DFT results

- spinel LiTi2O4: rev-vdW-DF2 formation enthalpy -3.03 eV atom⁻¹
- Ni3S4 (space group Fd-3m): PET-OMat (a learned potential that was trained on PBE), at its own relaxed structure and not DFT's formation enthalpy -0.38 eV atom⁻¹ [measured: formation enthalpy -301.2 kJ/mol (298 K)]
- RbOs2O6 beta-pyrochlore: optB86b-vdW formation enthalpy -1.35 eV atom⁻¹
- gallium chloride (GaCl3) (space group #12): LAK formation enthalpy -1.43 eV atom⁻¹ [measured: formation enthalpy -525 kJ/mol (298 K, thermochemical tables)]
- ZrSiO4 (space group I41/amd): r2SCAN meta-GGA formation enthalpy -3.44 eV atom⁻¹ [measured: formation enthalpy -2033.4 kJ/mol (zircon)]
- orthorhombic potassium cyanide (space group #59): r2SCAN meta-GGA formation enthalpy -0.38 eV atom⁻¹ [measured: KCN (Fm-3m): formation enthalpy -113 kJ/mol, or -0.3904 eV/atom (298 K)]
- AlB2-type yttrium disilicide: PBE+D3 formation enthalpy -0.62 eV atom⁻¹
- NaYbP2S6 (space group P-1): PBE+D3 formation enthalpy -0.86 eV atom⁻¹
- HoPt3 (space group #221): HSEsol formation enthalpy -1.19 eV atom⁻¹
- PdSe (space group P42/mbc): AM05 formation enthalpy -0.33 eV atom⁻¹
- potassium vanadium trioxide (KVO3) (space group #57): HSE06 hybrid DFT formation enthalpy -2.41 eV atom⁻¹ [measured: formation enthalpy -1170 kJ/mol (orthorhombic)]
- BaGa4Se7 (space group Pc): LAK formation enthalpy -1.03 eV atom⁻¹
- Heusler Ni2ZrAl: DFT (PBE) formation enthalpy -0.61 eV atom⁻¹
- MgTa2O6 (space group P42/mnm): r²SCAN, corrected for spin-orbit coupling formation enthalpy -3.13 eV atom⁻¹
- spinel cobalt(II,III) sulfide: HSEsol formation enthalpy -0.67 eV atom⁻¹ [measured: formation enthalpy -358.99 kJ/mol, or -0.53152 eV/atom (298 K)]
- cubic dirubidium sulfide: HSE06 hybrid DFT formation enthalpy -1.09 eV atom⁻¹ [measured: formation enthalpy -83.2 kcal/mol, or -1.2 eV/atom (298 K)]
- indium tribromide (InBr3) (space group #12): rev-vdW-DF2 formation enthalpy -0.82 eV atom⁻¹ [measured: formation enthalpy -1.06 eV/atom (298 K)]
- D022 VNi3: rev-vdW-DF2 formation enthalpy -0.26 eV atom⁻¹
- alpha-tristrontium phosphate (space group #166): B3LYP formation enthalpy -3.10 eV atom⁻¹ [measured: formation enthalpy -987.3 kcal/mol (298 K)]
- CsCl-type YMg: vdW-DF3-opt2 formation enthalpy -0.10 eV atom⁻¹ [measured: formation enthalpy -25.2 kJ/mol, or -0.1306 eV/atom (powder)]
- NaGe3P3 (space group #26): vdW-DF2 formation enthalpy -0.22 eV atom⁻¹
- CeIr2 (space group Fd-3m): revPBE formation enthalpy -0.78 eV atom⁻¹
- Na2Ga2GeS6 (space group #43): B3LYP formation enthalpy -0.97 eV atom⁻¹
- cobalt monoboride (CoB) (space group #62): optB86b-vdW formation enthalpy -0.40 eV atom⁻¹
- silver(I) iodate (AgIO3) (space group #29): DFT (PBEsol) formation enthalpy -0.33 eV atom⁻¹ [measured: formation enthalpy -171.1 kJ/mol (298 K)]
- NaYTe4O10 (space group P42/nbc): RPBE formation enthalpy -1.42 eV atom⁻¹
- pyrochlore neodymium zirconium oxide: HSE06+D3 formation enthalpy -3.65 eV atom⁻¹ [measured: formation enthalpy -967.24 kcal/mol (298 K)]
- L12 ScRh3: BEEF-vdW, with its ensemble's spread formation enthalpy -0.63 eV atom⁻¹ [measured: formation enthalpy -206.8 kJ/mol (powder, direct synthesis calorimetry)]
- gamma-indium(II) selenide: r²SCAN+rVV10 formation enthalpy -0.65 eV atom⁻¹ [measured: formation enthalpy -118 kJ/mol (at 298 K)]
- D022 TiAl3 (space group I4/mmm): HSE06 hybrid DFT formation enthalpy -0.43 eV atom⁻¹ [measured: formation enthalpy -148 kJ/mol, or -0.383 eV per atom (at 298 K, by direct reaction calorimetry)]
- CaMg2Bi2 (space group #164): rVV10 formation enthalpy -0.54 eV atom⁻¹
- half-Heusler TiNiSb: BEEF-vdW formation enthalpy -0.43 eV atom⁻¹